First-principles data

We ran HSE06@PBE on an ordered Hg0.5Cd0.5S(10-10) slab (P6_3mc, no. 186) (7.2 Å thick film) and found that its ionization potential is 6.26 eV.
When a high-pressure rhombohedral ClKO3(11-20) slab (5.7 Å thick film) is calculated with DFT-PBEsol, the ionization potential is 6.72 eV.
We ran r²SCAN+D4 on the (10-10) surface of wurtzite CdS (P63mc) (3.6 Å film) and found that its ionization potential is 5.94 eV. Measurements on CdS (P63mc) find an ionisation energy of 7.21 eV.
We ran PBE0@PBE on a two-dimensional structure of α-germanium selenide (Pnma, no. 62) (number of layers: 1) and found that its ionization potential is 5.08 eV. As measured, GeSe (orthorhombic (GeS-type, Pnma)) has an ionisation energy of 5.47 eV (photoemission).
When a monoclinic zirconia(001) slab (P2_1/c, no. 14) (5.2 Å thick film) is calculated with DFT-PBEsol, the ionization potential is 7.13 eV.
We ran DFT (LDA) on a two-dimensional structure of SeTeW (P6_3mc, no. 186) (3-layer) (remark: doubtful) and found that its ionization potential is 3.79 eV.
We ran HSE06@PBE on a Ge2SeSnTe2(010) slab (Cm, no. 8) (8.5 Å thick film) and found that its ionization potential is 4.95 eV.
We ran r²SCAN+SOC on a ThCr2Si2-type BaP2Zn2(100) slab (4.0 Å thick film) and found that its ionization potential is 3.58 eV. Measurements on BaP2Zn2 (I4/mmm) find an ionisation energy of 4.9 eV (powder, photoelectron yield spectroscopy).
When the (111) surface of cubic diamond (carbon) (H-terminated 8.2 Å slab) is calculated with DFT-PBE, the ionization potential is 3.79 eV.
When a Ga2NP(11-20) slab (P3m1, no. 156) (5.3 Å thick film) is calculated with DFT-PBEsol, the ionization potential is 5.42 eV.
When a two-dimensional structure of 2H-tin disulfide (4-layer) is calculated with PBEsol+D3(BJ), the ionization potential is 6.42 eV. Measurements on SnS2 (P-3m1) find an ionisation energy of 6.54 eV.
When a two-dimensional structure of ordered SnS1.5Se0.5 (Pmn2_1, no. 31) (number of layers: 1) is calculated with HSE06@PBE (remark: doubtful), the ionization potential is 6.72 eV.
We ran DFT-PBEsol on a (110) film of AlAs (about 12 Å thick) and found that its ionization potential is 5.20 eV.
When the (010) surface of Ga3PAs2 (Imm2) (5.9 Å film) is calculated with DFT-PBEsol, the ionization potential is 5.18 eV.
We ran DFT-PBE on the (10-10) surface of wurtzite MgO (P63mc) (11.5 Å film) and found that its ionization potential is 5.39 eV. In the lab, MgO (Fm-3m) shows an ionisation energy of 6.7 eV (MIES).
We ran HSE06@PBE on a two-dimensional structure of PtS4Sn (C2/m, no. 12) (number of layers: 1) and found that its ionization potential is 6.69 eV.
We ran DFT (r2SCAN) on an AlAsGa2P2(11-20) slab (P3m1, no. 156) (7.9 Å thick film) and found that its ionization potential is 5.61 eV.
When the (001) surface of LiScO2 (P41212) (4.9 Å film) is calculated with DFT (r2SCAN), the ionization potential is 5.06 eV.
When an AlGa2P3(11-20) slab (P3m1, no. 156) (3.9 Å thick film) is calculated with DFT-PBE, the ionization potential is 5.71 eV.
When an ordered Cd0.5Hg0.5S0.5Se0.5(11-20) slab (P3m1, no. 156) (8.5 Å thick film) is calculated with DFT (r2SCAN), the ionization potential is 6.03 eV.
When a two-dimensional structure of rhombohedral molybdenum disulfide (number of layers: 1) is calculated with DFT-PBE, the ionization potential is 5.93 eV. In the lab, MoS2 (2H monolayer, P63/mmc) shows an ionisation energy of 6.02 eV (monolayer, UPS).
When a B3NP2(100) slab (Imm2, no. 44) (9.0 Å thick film) is calculated with vdW-DF-cx, the ionization potential is 5.70 eV.
When the (10-10) surface of hexagonal LaCl3 (P63/m) (13.2 Å film) is calculated with DFT-PBE, the ionization potential is 7.69 eV.
We ran DFT-PBE on a (111) film of SrF2 (about 10 Å thick) and found that its ionization potential is 7.67 eV.
When an ordered CaSe0.5Te0.5(11-20) slab (R3m, no. 160) (4.7 Å thick film) is calculated with HSE06@PBE, the ionization potential is 5.87 eV.
When a two-dimensional structure of ordered W0.5Mo0.5Se1.5Te0.25S0.25 is calculated with optB86b-vdW (remark: doubtful), the ionization potential is 5.42 eV.
We ran vdW-DF-cx on the (11-20) surface of ZnSiN2 (R3m) (9.2 Å film) and found that its ionization potential is 5.35 eV.
When the (11-20) surface of GaAlN2 (P3m1) (9.4 Å film) is calculated with SCAN, the ionization potential is 6.10 eV.
We ran hybrid DFT (HSE06) on an anatase titanium dioxide(110) slab (I4_1/amd, no. 141) (6.7 Å thick film) and found that its ionization potential is 7.50 eV. When TiO2 (anatase, I41/amd) is measured, the ionisation energy is 7.3 eV (valence band maximum relative to vacuum).
We ran HSE06@PBE on the (110) surface of zinc-blende GaAs (F-43m) (16.3 Å film) and found that its ionization potential is 5.25 eV. Experiment gives the (110) surface of GaAs (F-43m) an ionisation energy of 5.47 eV ((110) face, 300 K, photoelectric threshold).
When a two-dimensional structure of ordered In0.5Ga0.5S0.5Se0.5 (R3m, no. 160) (3-layer) is calculated with PBE+D3(BJ) (remark: doubtful), the ionization potential is 5.69 eV.
We ran HSE06@PBE on a wurtzite aluminum nitride(10-10) slab (P6_3mc, no. 186) (16.2 Å thick film) and found that its ionization potential is 6.58 eV. As measured, AlN (P63mc) has an ionisation energy of 9.5 eV (air-exposed epitaxial film, unchanged after sputter and anneal, synchrotron ARUPS).